First-principles data

Q: What does HSE06@PBE give for Ge2CO2 (space group I-4m2) (-2% (001) biaxial strain)?
A: The calculated band gap is 2.85 eV.

Q: What does DFT (PBEsol) give for TiO2 (space group P6222) (lattice parameters set to GeO2 values)?
A: The calculated band gap is 3.95 eV.
Experimentally, TiO2 (TiO2(B)) has a band gap of 3.0 eV (n-type).

Q: What does DFT (PBEsol) give for PbCdSSe (space group R3m)?
A: The calculated band gap is 0.85 eV.

Q: What does HSE06@PBE give for PbGa2O4 (space group Ama2)?
A: The calculated band gap is 4.73 eV.

Q: What does PW91 give for alpha-cristobalite-like CO2 (space group P41212) ([001] axis strained uniaxially by +1.5%)?
A: The calculated band gap is 6.67 eV.

Q: What does HSE06@PBE give for a 2D sheet of Sn2SSe?
A: The calculated band gap is 1.35 eV.

Q: What does PBE+D3(BJ) give for 3R-GaSe (-1% (0001) biaxial strain)?
A: The calculated band gap is 1.02 eV.
In experiments on unstrained GaSe (R3m), the band gap is 2.1 eV (Photoluminescence).

Q: What does DFT-LDA give for CoPd2Ni3 (space group Amm2) (-3.6% biaxial strain in the (001) plane)?
A: The calculated band gap is 0.00 eV.

Q: What does DFT (PBEsol) give for YAlGa2N4 (space group I-4) ([001] axis strained uniaxially by -1.6%)?
A: The calculated band gap is 2.02 eV.

Q: What does RPBE give for a sheet of Ge2SbAlS5 (-1.6% biaxial strain in its plane)?
A: The calculated band gap is 0.32 eV.

Task: estimate the DFT (PBE) result for a 2D sheet of GeBiSbTe4.
Answer: calculated band gap 0.33 eV

Task: estimate the DFT-LDA result for a 2D sheet of VTe2 (+2.25% in-plane uniaxial strain perpendicular to the shortest lattice vector, other dimensions fixed).
Answer: calculated band gap 0.00 eV

Q: What does HSE06@PBE give for BaSr2Sn3O9 (space group P4/mmm)?
A: The calculated band gap is 2.88 eV.

Q: What does DFT (PBEsol) give for Al4GaP4Sb (space group Cm) (-1.5% (001) biaxial strain)?
A: The calculated band gap is 0.42 eV.

Q: What does HSE06@PBE give for KNaH2O2 (space group Pm)?
A: The calculated band gap is 4.67 eV.

Task: estimate the B3LYP result for MgZnBr4 (space group Cmmm).
Answer: calculated band gap 3.69 eV

Task: estimate the PBE0@PBE result for AlB5N6 (space group Amm2).
Answer: calculated band gap 4.61 eV

Q: What does GW (G0W0 from PBE) give for HfZrO4 (space group Cmmm)?
A: The calculated band gap is 5.21 eV.

Task: estimate the DFT-LDA result for MgLaYO4 (space group I4mm) (lattice parameters set to MgLaScO4 values).
Answer: calculated band gap 2.66 eV

Task: estimate the GW (G0W0 from PBE) result for Pb2ZrHfO6 (space group P4/mmm).
Answer: calculated band gap 2.56 eV

Q: What does rVV10 give for Ba3Hf2O7 (space group I4/mmm) (at 1.5 GPa)?
A: The calculated band gap is 3.65 eV.

Task: estimate the PBE0 result for ScPb2NbO6 (space group Amm2) (-2% (001) biaxial strain) (remark: doubtful: the step to a band edge, which was taken from another method's bands, may not hold here).
Answer: calculated band gap 4.43 eV
As measured, unstrained ScPb2NbO6 (alloy, Pm-3m) has a band gap of 3.2 eV (optical absorption edge).

Q: What does r2SCAN+D3(BJ) give for stishovite (SiO2)?
A: The calculated band gap is 6.64 eV.
Measurements on it find an optical gap of 8.75 eV (single crystal, 290 K, optical absorption threshold).

Q: What does hybrid DFT (HSE06) give for HgZnSeTe (space group P3m1) (on the lattice of CdZnSeTe)?
A: The calculated band gap is 0.57 eV.